Simulation summary

## Ni2In-type Mg2Si
PBEsol results
formation energy: 0.11 eV atom⁻¹
experiment: Mg2Si (Fm-3m): formation enthalpy -67 kJ/mol

## Zr3S4Se2 (Cm)
r2SCAN+rVV10 results
formation energy: -1.78 eV atom⁻¹

## CuAlSeTe (I2_12_12_1)
LDA results
formation energy: -0.44 eV atom⁻¹

## Sn8PbGe (P4/m)
WC results
formation energy: 0.04 eV atom⁻¹

## ZrCo2P2 (I4/mmm)
BLYP results
formation energy: -0.72 eV atom⁻¹

## Ba2Pb3SnS6 (C2)
SCAN results
remark: doubtful: it includes the strain energy of another functional's geometry
formation energy: -1.18 eV atom⁻¹

## LiHfIrGe (F-43m)
PBEsol results
formation energy: -0.76 eV atom⁻¹

## Mg2BN2Cl (C2/c)
LDA results
remark: doubtful: it includes the strain energy of another functional's geometry
formation energy: -1.41 eV atom⁻¹